Computed values

Crystal	Space group	Case	Method	Remark	Result	expt.
zinc-blende GaN	-	neutral Va_Ga, 32-atom cell	HSE06@PBE	-	calculated largest gap near EF 1.336 eV; calculated HOMO-LUMO gap 1.003 eV; total magnetic moment per cell 3 μ_B; largest local magnetic moment (spin contribution) 0.228 μ_B	undoped GaN (zincblende, F-43m): band gap 3.28 eV (0 K)
NaLiAl2O4	C2/m	-	HSE06@PBE	-	calculated largest gap near EF 7.455 eV; calculated HOMO-LUMO gap 7.455 eV	-
Si	-	Sn_Si, 1 in 54	HSE06@PBE	-	calculated largest gap near EF 1.201 eV; calculated HOMO-LUMO gap 1.201 eV	undoped Si (crystalline, Fd-3m): band gap 1.1 eV
trigonal Ga4TeSe2S	P3m1, No. 156	-	PBE+D3(BJ)	-	calculated largest gap near EF 0.601 eV; calculated HOMO-LUMO gap 0.601 eV	-
SnBi2Te4	-	I substituting for Te (6-fold site) in a sheet, 6.25% I	B3LYP	-	calculated largest gap near EF 1.089 eV; calculated HOMO-LUMO gap 0.000 eV	-
2H-ZnS	-	Br_S, under -0.5% of biaxial strain in the (0001) plane, 25% Br	DFT-LDA	-	calculated largest gap near EF 0.506 eV; calculated HOMO-LUMO gap 0.000 eV	undoped ZnS (2H, P63mc): band gap 3.91 eV (2 K, gap at Gamma)
trigonal SnSi5C6	P3m1, No. 156	-	GFN1-xTB (tight binding)	-	calculated largest gap near EF 1.836 eV; calculated HOMO-LUMO gap 1.836 eV	-
Al5P3Sb2	I-4m2	Zn substituting for Al (site 2 of 3), 4% Zn	HSEsol	-	calculated largest gap near EF 1.201 eV; calculated HOMO-LUMO gap 0.000 eV; total magnetic moment per cell 1 μ_B; largest local magnetic moment (spin contribution) 0.041 μ_B	-
cubic calcium magnesium rubidium fluoride (CaMgRb2F6)	Fm-3m, No. 225	-	HSE06@PBE	-	calculated largest gap near EF 8.927 eV; calculated HOMO-LUMO gap 8.927 eV	-
cubic Zn4TeSe3	P-43m, No. 215	S_Te, 1 in 4	GGA-PBE	-	calculated largest gap near EF 1.029 eV; calculated HOMO-LUMO gap 1.029 eV	-
Ga3AlN3P	Cm	-	HSE	-	calculated largest gap near EF 0.968 eV; calculated HOMO-LUMO gap 0.968 eV	-
orthorhombic lithium gallium aluminum oxide (Li2GaAlO4)	C2221, No. 20	Ti_Al, 25% Ti	GGA-PBEsol	-	calculated largest gap near EF 3.790 eV; calculated HOMO-LUMO gap 0.000 eV	-
Cd2ZnS3	Cmc21	neutral Cd vacancy (site 2 of 2), 24-atom cell	GGA-PBE	doubtful: the moment doesn't fit the electron count, so bands are partly filled on this k-mesh	calculated largest gap near EF 1.301 eV; calculated HOMO-LUMO gap 0.000 eV	-
rhombohedral Bi2Sb2Se3Te3	R3m, No. 160	I_Te (site 2 of 3), 11.1% I	rVV10	-	calculated largest gap near EF 0.319 eV; calculated HOMO-LUMO gap 0.000 eV	-
orthorhombic lithium selenide (Li2Se)	Immm, No. 71	under +0.5% of biaxial strain in the (110) plane	HSE06@PBE	-	calculated largest gap near EF 3.773 eV; calculated HOMO-LUMO gap 3.773 eV	-
tetragonal zirconium hafnium oxide (ZrHfO4)	P-4m2, No. 115	neutral Zr_Hf, 48-atom cell	GGA-PBEsol	-	calculated largest gap near EF 4.189 eV; calculated HOMO-LUMO gap 4.189 eV	-
monoclinic yttrium scandium indium nitride (YScInN3)	Cm, No. 8	C_N (site 2 of 6), 1 in 12	r²SCAN	-	calculated largest gap near EF 0.859 eV; calculated HOMO-LUMO gap 0.000 eV	-
monoclinic ruthenium iron sulfide (RuFeS4)	P2/m, No. 10	neutral Fe_Ru, under +1.5% of biaxial strain in the (010) plane (on the ordered crystal's own axes), 24-atom cell	HSE	-	calculated largest gap near EF 1.899 eV; calculated HOMO-LUMO gap 1.899 eV	-
trigonal gallium yttrium nitride (Ga3YN4)	P3m1, No. 156	Si_Ga (site 1 of 3), 1 in 12	GGA-PBEsol	-	calculated largest gap near EF 1.233 eV; calculated HOMO-LUMO gap 0.000 eV	-
PbF4	I4/mmm	neutral Pb vacancy, 25-atom cell	HSE06@PBE	-	calculated largest gap near EF 3.226 eV; calculated HOMO-LUMO gap 3.226 eV; total magnetic moment per cell 4 μ_B; largest local magnetic moment (spin contribution) 0.787 μ_B	-
cubic gallium aluminum nitride (GaAl3N4)	P-43m, No. 215	C_N, 1 in 16	GGA-PBEsol	-	calculated largest gap near EF 2.530 eV; calculated HOMO-LUMO gap 0.000 eV	Al0.75Ga0.25N (alloy, wurtzite, P63mc): band gap 5.25 eV (film, 300 K, deep-UV photoluminescence)
orthorhombic gallium aluminum nitride (GaAl4N5)	Imm2, No. 44	-	PBE0	-	calculated largest gap near EF 5.124 eV; calculated HOMO-LUMO gap 5.124 eV	-
triclinic Al5PAs3Sb	P1, No. 1	neutral Va_Al (next to 1 As, 1 P and 2 Sb), 30-atom cell	rev-vdW-DF2	-	calculated largest gap near EF 0.230 eV; calculated HOMO-LUMO gap 0.000 eV	-
rhombohedral indium gallium oxide (In3GaO6)	R3, No. 146	W_In (site 3 of 3), 1 in 12	revPBE	doubtful: the moment doesn't fit the electron count, so bands are partly filled on this k-mesh	calculated largest gap near EF 1.550 eV; calculated HOMO-LUMO gap 0.000 eV	-
alpha-Ga2O3	R-3c	neutral O interstitial, 40-atom cell	HSE06@PBE	-	calculated largest gap near EF 3.458 eV; calculated HOMO-LUMO gap 3.458 eV	undoped Ga2O3 (α, corundum, R-3c): band gap 5.1 eV
rhombohedral PbGeO3	R3c, No. 161	neutral Va_Pb, 30-atom cell	DFT-LDA	-	calculated largest gap near EF 0.357 eV; calculated HOMO-LUMO gap 0.357 eV	PbGeO3 (phase not stated): optical gap 3.94 eV (powder, nanostructure, flower-like microstructures of nanorods 100-300 nm wide, optical absorption edge)
β-SiC	-	N_C, 1 in 27	HSE	-	calculated largest gap near EF 2.182 eV; calculated HOMO-LUMO gap 0.000 eV	undoped SiC (3C, zincblende, F-43m): band gap 2.4 eV (298 K)
Mo4S5Se3	P3m1	-	PBE+D3(BJ)	-	calculated largest gap near EF 0.509 eV; calculated HOMO-LUMO gap 0.509 eV	-
rhombohedral Al2PAs	R3m, No. 160	neutral Va_As, under +1.2% of biaxial strain in the (0001) plane ({111} on the underlying cubic axes), 52-atom cell	PBEsol0	doubtful	calculated largest gap near EF 1.494 eV; calculated HOMO-LUMO gap 1.494 eV	-
cadmium telluride (CdTe)	-	Bi_Te, 1 in 16	HSE	-	calculated largest gap near EF 0.895 eV; calculated HOMO-LUMO gap 0.000 eV; largest local magnetic moment (spin contribution) 0.210 μ_B	undoped CdTe (zincblende, F-43m): band gap 1.56 eV (300 K)
monoclinic SnGeO4	P2/c, No. 13	-	r²SCAN	-	calculated largest gap near EF 2.419 eV; calculated HOMO-LUMO gap 2.419 eV	-
rhombohedral Li3SbS3	R-3, No. 148	neutral H_i, 28-atom cell	HSE06@PBE	-	calculated largest gap near EF 1.128 eV; calculated HOMO-LUMO gap 0.877 eV; total magnetic moment per cell 1 μ_B; largest local magnetic moment (spin contribution) 0.269 μ_B	-